Computed values

Experimentally, SiP2 (Pa-3) has a highest zone-centre phonon of 485 cm⁻¹ (Raman scattering). Within r2SCAN+rVV10, harmonic, silicon diphosphide (SiP2) (Pnma) is found to have a lowest optical phonon at Γ (negative if imaginary) by r2SCAN of 93 cm⁻¹, a highest phonon at Γ without the LO shift by r2SCAN of 505 cm⁻¹, a lowest phonon among the waves that double the cell (negative if imaginary) by r2SCAN of 51 cm⁻¹, a most imaginary phonon (negative, or 0 if there is none) by r2SCAN of 0 cm⁻¹, a top of the phonon spectrum by r2SCAN of 506 cm⁻¹ and a mean phonon frequency by r2SCAN of 302 cm⁻¹.

Within r2SCAN, harmonic, TlLu(CO3)2 (C2/c) is found to have a lowest optical phonon at Γ (negative if imaginary) by r2SCAN of 33 cm⁻¹, a highest phonon at Γ without the LO shift by r2SCAN of 1537 cm⁻¹, a lowest phonon among the waves that double the cell (negative if imaginary) by r2SCAN of 25 cm⁻¹, a most imaginary phonon (negative, or 0 if there is none) by r2SCAN of 0 cm⁻¹, a top of the phonon spectrum by r2SCAN of 1641 cm⁻¹ and a mean phonon frequency by r2SCAN of 514 cm⁻¹.

Within r2SCAN+rVV10, harmonic, BeCN2 (I-4m2) is found to have a lowest optical phonon at Γ (negative if imaginary) by r2SCAN of 365 cm⁻¹, a highest phonon at Γ without the LO shift by r2SCAN of 2153 cm⁻¹, a lowest phonon among the waves that double the cell (negative if imaginary) by r2SCAN of 57 cm⁻¹, a most imaginary phonon (negative, or 0 if there is none) by r2SCAN of 0 cm⁻¹, a top of the phonon spectrum by r2SCAN of 2315 cm⁻¹ and a mean phonon frequency by r2SCAN of 706 cm⁻¹.

Within r2SCAN+rVV10, harmonic, tin(II) chloride (SnCl2) (P31m) is found to have a lowest optical phonon at Γ (negative if imaginary) by r2SCAN of -12 cm⁻¹, a highest phonon at Γ without the LO shift by r2SCAN of 257 cm⁻¹, a lowest phonon among the waves that double the cell (negative if imaginary) by r2SCAN of -33 cm⁻¹, a most imaginary phonon (negative, or 0 if there is none) by r2SCAN of -33 cm⁻¹ and a top of the phonon spectrum by r2SCAN of 272 cm⁻¹.

Within r2SCAN+rVV10, harmonic, chlorine pentafluoride (ClF5) (Pnma) is found to have a lowest optical phonon at Γ (negative if imaginary) by r2SCAN of -21 cm⁻¹, a highest phonon at Γ without the LO shift by r2SCAN of 751 cm⁻¹, a lowest phonon among the waves that double the cell (negative if imaginary) by r2SCAN of -21 cm⁻¹, a most imaginary phonon (negative, or 0 if there is none) by r2SCAN of -21 cm⁻¹ and a top of the phonon spectrum by r2SCAN of 809 cm⁻¹.

In experiments on BeO (P63mc), the highest zone-centre phonon is 1097 cm⁻¹ (bromellite, Raman). wurtzite beryllia (P6_3mc) was studied in r2SCAN, harmonic, where its lowest optical phonon at Γ (negative if imaginary) by r2SCAN equals 340 cm⁻¹, its highest phonon at Γ without the LO shift by r2SCAN equals 897 cm⁻¹, its lowest phonon among the waves that double the cell (negative if imaginary) by r2SCAN equals 240 cm⁻¹, its most imaginary phonon (negative, or 0 if there is none) by r2SCAN equals 0 cm⁻¹, its top of the phonon spectrum by r2SCAN equals 1112 cm⁻¹ and its mean phonon frequency by r2SCAN equals 630 cm⁻¹.

RbTaTe3 (P6_3/mmc) was studied in r2SCAN+rVV10, harmonic, where its lowest optical phonon at Γ (negative if imaginary) by r2SCAN equals -56 cm⁻¹, its highest phonon at Γ without the LO shift by r2SCAN equals 186 cm⁻¹, its lowest phonon among the waves that double the cell (negative if imaginary) by r2SCAN equals -53 cm⁻¹, its most imaginary phonon (negative, or 0 if there is none) by r2SCAN equals -56 cm⁻¹ and its top of the phonon spectrum by r2SCAN equals 186 cm⁻¹.

Within r2SCAN+rVV10, harmonic, SbO2F (Pnma) is found to have a lowest optical phonon at Γ (negative if imaginary) by r2SCAN of 20 cm⁻¹, a highest phonon at Γ without the LO shift by r2SCAN of 758 cm⁻¹, a lowest phonon among the waves that double the cell (negative if imaginary) by r2SCAN of 13 cm⁻¹, a most imaginary phonon (negative, or 0 if there is none) by r2SCAN of 0 cm⁻¹, a top of the phonon spectrum by r2SCAN of 775 cm⁻¹ and a mean phonon frequency by r2SCAN of 383 cm⁻¹.

dizirconium silicide (Zr2Si) (I4/mcm) was studied in r2SCAN, harmonic, where its lowest optical phonon at Γ (negative if imaginary) by r2SCAN equals 151 cm⁻¹, its highest phonon at Γ without the LO shift by r2SCAN equals 339 cm⁻¹, its lowest phonon among the waves that double the cell (negative if imaginary) by r2SCAN equals 107 cm⁻¹, its most imaginary phonon (negative, or 0 if there is none) by r2SCAN equals 0 cm⁻¹, its top of the phonon spectrum by r2SCAN equals 340 cm⁻¹ and its mean phonon frequency by r2SCAN equals 212 cm⁻¹.

Within r2SCAN+rVV10, harmonic, cubic antiperovskite Ca3SbN is found to have a lowest optical phonon at Γ (negative if imaginary) by r2SCAN of 118 cm⁻¹, a highest phonon at Γ without the LO shift by r2SCAN of 330 cm⁻¹, a lowest phonon among the waves that double the cell (negative if imaginary) by r2SCAN of 76 cm⁻¹, a most imaginary phonon (negative, or 0 if there is none) by r2SCAN of 0 cm⁻¹, a top of the phonon spectrum by r2SCAN of 481 cm⁻¹ and a mean phonon frequency by r2SCAN of 208 cm⁻¹.

CaYAlO4 (C2/m) was studied in r2SCAN, harmonic, where its lowest optical phonon at Γ (negative if imaginary) by r2SCAN equals 129 cm⁻¹, its highest phonon at Γ without the LO shift by r2SCAN equals 816 cm⁻¹, its lowest phonon among the waves that double the cell (negative if imaginary) by r2SCAN equals 4 cm⁻¹, its most imaginary phonon (negative, or 0 if there is none) by r2SCAN equals 0 cm⁻¹, its top of the phonon spectrum by r2SCAN equals 874 cm⁻¹ and its mean phonon frequency by r2SCAN equals 369 cm⁻¹.

Mg2WTe2Cl4 (R3m) was studied in r2SCAN+rVV10, harmonic, where its lowest optical phonon at Γ (negative if imaginary) by r2SCAN equals 19 cm⁻¹, its highest phonon at Γ without the LO shift by r2SCAN equals 411 cm⁻¹, its lowest phonon among the waves that double the cell (negative if imaginary) by r2SCAN equals 8 cm⁻¹, its most imaginary phonon (negative, or 0 if there is none) by r2SCAN equals 0 cm⁻¹, its top of the phonon spectrum by r2SCAN equals 411 cm⁻¹ and its mean phonon frequency by r2SCAN equals 187 cm⁻¹.

monosilane (SiH4) (I-42m) was studied in r2SCAN+D4, harmonic, where its lowest optical phonon at Γ (negative if imaginary) by r2SCAN equals 204 cm⁻¹, its highest phonon at Γ without the LO shift by r2SCAN equals 2238 cm⁻¹, its lowest phonon among the waves that double the cell (negative if imaginary) by r2SCAN equals 46 cm⁻¹, its most imaginary phonon (negative, or 0 if there is none) by r2SCAN equals 0 cm⁻¹, its top of the phonon spectrum by r2SCAN equals 2256 cm⁻¹ and its mean phonon frequency by r2SCAN equals 957 cm⁻¹.

sodium tetrafluoroaurate (NaAuF4) (P4/mcc) (element: Au) was studied in r2SCAN, harmonic, where its lowest optical phonon at Γ (negative if imaginary) by r2SCAN equals 32 cm⁻¹, its highest phonon at Γ without the LO shift by r2SCAN equals 599 cm⁻¹, its lowest phonon among the waves that double the cell (negative if imaginary) by r2SCAN equals -20 cm⁻¹, its most imaginary phonon (negative, or 0 if there is none) by r2SCAN equals -20 cm⁻¹ and its top of the phonon spectrum by r2SCAN equals 653 cm⁻¹.

Within r2SCAN+D4, harmonic, bismuth oxysulfide (Bi2O2S) (Pnnm) (element: O) is found to have a lowest optical phonon at Γ (negative if imaginary) by r2SCAN of 15 cm⁻¹, a highest phonon at Γ without the LO shift by r2SCAN of 548 cm⁻¹, a lowest phonon among the waves that double the cell (negative if imaginary) by r2SCAN of 12 cm⁻¹, a most imaginary phonon (negative, or 0 if there is none) by r2SCAN of 0 cm⁻¹, a top of the phonon spectrum by r2SCAN of 548 cm⁻¹ and a mean phonon frequency by r2SCAN of 218 cm⁻¹.

MgBe2P2 (P-3m1) was studied in r2SCAN+rVV10, harmonic, where its lowest optical phonon at Γ (negative if imaginary) by r2SCAN equals 172 cm⁻¹, its highest phonon at Γ without the LO shift by r2SCAN equals 531 cm⁻¹, its lowest phonon among the waves that double the cell (negative if imaginary) by r2SCAN equals 97 cm⁻¹, its most imaginary phonon (negative, or 0 if there is none) by r2SCAN equals 0 cm⁻¹, its top of the phonon spectrum by r2SCAN equals 594 cm⁻¹ and its mean phonon frequency by r2SCAN equals 334 cm⁻¹.

ScNi2H6 (P6/mmm) was studied in r2SCAN, harmonic, where its lowest optical phonon at Γ (negative if imaginary) by r2SCAN equals -54 cm⁻¹, its highest phonon at Γ without the LO shift by r2SCAN equals 1534 cm⁻¹, its lowest phonon among the waves that double the cell (negative if imaginary) by r2SCAN equals -181 cm⁻¹, its most imaginary phonon (negative, or 0 if there is none) by r2SCAN equals -181 cm⁻¹ and its top of the phonon spectrum by r2SCAN equals 1557 cm⁻¹.

Within r2SCAN, harmonic, CsKAu2Cl6 (I-4m2) (element: K) is found to have a lowest optical phonon at Γ (negative if imaginary) by r2SCAN of -31 cm⁻¹, a highest phonon at Γ without the LO shift by r2SCAN of 329 cm⁻¹, a lowest phonon among the waves that double the cell (negative if imaginary) by r2SCAN of -27 cm⁻¹, a most imaginary phonon (negative, or 0 if there is none) by r2SCAN of -31 cm⁻¹ and a top of the phonon spectrum by r2SCAN of 340 cm⁻¹.

Within harmonic phonons (r2SCAN+rVV10, with PBE+U's Born charges), Li2Mn(OH)6 (R3) is found to have a lowest optical phonon at Γ (negative if imaginary) by r2SCAN of 94 cm⁻¹, a highest phonon at Γ without the LO shift by r2SCAN of 3728 cm⁻¹, a lowest phonon among the waves that double the cell (negative if imaginary) by r2SCAN of -71 cm⁻¹, a most imaginary phonon (negative, or 0 if there is none) by r2SCAN of -71 cm⁻¹ and a top of the phonon spectrum by r2SCAN of 3737 cm⁻¹.

Within r2SCAN, harmonic, K2Pb2Ge2O9 (Cmcm) is found to have a lowest optical phonon at Γ (negative if imaginary) by r2SCAN of 28 cm⁻¹, a highest phonon at Γ without the LO shift by r2SCAN of 864 cm⁻¹, a lowest phonon among the waves that double the cell (negative if imaginary) by r2SCAN of 12 cm⁻¹, a most imaginary phonon (negative, or 0 if there is none) by r2SCAN of 0 cm⁻¹, a top of the phonon spectrum by r2SCAN of 864 cm⁻¹ and a mean phonon frequency by r2SCAN of 323 cm⁻¹.

CsCuWSe4 (I-4) (element: Cs) was studied in r2SCAN+rVV10, harmonic, where its lowest optical phonon at Γ (negative if imaginary) by r2SCAN equals 49 cm⁻¹, its highest phonon at Γ without the LO shift by r2SCAN equals 306 cm⁻¹, its lowest phonon among the waves that double the cell (negative if imaginary) by r2SCAN equals 27 cm⁻¹, its most imaginary phonon (negative, or 0 if there is none) by r2SCAN equals 0 cm⁻¹, its top of the phonon spectrum by r2SCAN equals 317 cm⁻¹ and its mean phonon frequency by r2SCAN equals 138 cm⁻¹.

ScPtAl (P-62m) was studied in r2SCAN, harmonic, where its lowest optical phonon at Γ (negative if imaginary) by r2SCAN equals 81 cm⁻¹, its highest phonon at Γ without the LO shift by r2SCAN equals 359 cm⁻¹, its lowest phonon among the waves that double the cell (negative if imaginary) by r2SCAN equals 43 cm⁻¹, its most imaginary phonon (negative, or 0 if there is none) by r2SCAN equals 0 cm⁻¹, its top of the phonon spectrum by r2SCAN equals 359 cm⁻¹ and its mean phonon frequency by r2SCAN equals 184 cm⁻¹.

Th(BH4)4 (I422) was studied in r2SCAN+rVV10, harmonic, where its lowest optical phonon at Γ (negative if imaginary) by r2SCAN equals -86 cm⁻¹, its highest phonon at Γ without the LO shift by r2SCAN equals 2444 cm⁻¹, its lowest phonon among the waves that double the cell (negative if imaginary) by r2SCAN equals 60 cm⁻¹, its most imaginary phonon (negative, or 0 if there is none) by r2SCAN equals -86 cm⁻¹ and its top of the phonon spectrum by r2SCAN equals 2473 cm⁻¹.